Simulation summary

monoclinic O5Pd2Rb6 in Cm, No. 8 by DFT (r2SCAN) → atomic volume 22.8 Å³/atom
orthorhombic Co3Ga4Zr2 in Fmmm, No. 69 by DFT (r2SCAN) → atomic volume 14.8 Å³/atom
tetragonal Cl4FK2Ti in P4/mmm, No. 123 by r2SCAN+U+rVV10 → atomic volume 25.6 Å³/atom
monoclinic K3O6OsRb2 in C2/m, No. 12 by DFT (r2SCAN) → atomic volume 17.8 Å³/atom
rhombohedral GeMgO6Y2 in R-3, No. 148 by DFT (r2SCAN) → atomic volume 10.9 Å³/atom
Mn3Pt in P63/mmc by DFT (r2SCAN) → atomic volume 14.6 Å³/atom [lab value: Mn3Pt (Pm-3m): volume = 14.08 Å³/atom (diffraction)]
monoclinic AgIrMg4 in C2/m, No. 12 by DFT (r2SCAN) → atomic volume 18.0 Å³/atom
tetragonal CaFeO4Sr in I4mm, No. 107 by r2SCAN+U → atomic volume 12.5 Å³/atom
Ag2GeTeS2 in Imm2 by r2SCAN+rVV10 → atomic volume 24.8 Å³/atom
monoclinic KLiTe3Th in P21/m, No. 11 by r2SCAN+rVV10 → atomic volume 35.6 Å³/atom
Sr2ScAlO5 in Cmc21 by DFT (r2SCAN) → atomic volume 13.5 Å³/atom
La3PtBi in Pnma by r2SCAN+rVV10 → atomic volume 32.2 Å³/atom
La2PtGa5 in Cmcm by DFT (r2SCAN) → atomic volume 21.5 Å³/atom
tetragonal Ca2Cu3MgSn4 in P-4m2, No. 115 by DFT (r2SCAN) → atomic volume 22.0 Å³/atom
Sr2AuZn4Ga3 in P-4m2 by DFT (r2SCAN) → atomic volume 20.4 Å³/atom
orthorhombic CuLa2ScSe5 in Cmc21, No. 36 by DFT (r2SCAN) → atomic volume 24.0 Å³/atom
rhombohedral Ba3CeCrS6 in R-3c, No. 167 by r2SCAN+rVV10 → atomic volume 26.0 Å³/atom
V2FeGa in F-43m by DFT (r2SCAN) → atomic volume 13.0 Å³/atom
Ag2PdCl5 in Cmcm by r2SCAN+rVV10 → atomic volume 24.1 Å³/atom
monoclinic CeHo2K2S6 in C2/m, No. 12 by r2SCAN+rVV10 → atomic volume 27.7 Å³/atom
tetragonal As3Pd4SbSr2 in P-4m2, No. 115 by DFT (r2SCAN) → atomic volume 20.8 Å³/atom
monoclinic Bi2La6Sb3Te in C2/m, No. 12 by r2SCAN+rVV10 → atomic volume 35.1 Å³/atom
tetragonal AlCuRh14 in P4/mmm, No. 123 by DFT (r2SCAN) → atomic volume 13.6 Å³/atom
tetragonal Mn5Nb4Sc in P4/mmm, No. 123 by DFT (r2SCAN) → atomic volume 15.4 Å³/atom
orthorhombic Cu2GaPt3 in Cmmm, No. 65 by DFT (r2SCAN) → atomic volume 13.8 Å³/atom
monoclinic In5La6Sc in P2/m, No. 10 by DFT (r2SCAN) → atomic volume 30.6 Å³/atom
monoclinic As3Ba3Y in P21/c, No. 14 by r2SCAN+rVV10 → atomic volume 36.9 Å³/atom
monoclinic BaBr8MgSr2 in P2/m, No. 10 by r2SCAN+rVV10 → atomic volume 35.2 Å³/atom
orthorhombic CuTeY2 in Cmcm, No. 63 by r2SCAN+rVV10 → atomic volume 25.2 Å³/atom
cubic BHf3In in Pm-3m, No. 221 by DFT (r2SCAN) → atomic volume 19.3 Å³/atom
AuTi3S6 in R-3 by DFT (r2SCAN) → atomic volume 19.1 Å³/atom
YSc2Mg3 in P4/mmm by DFT (r2SCAN) → atomic volume 24.8 Å³/atom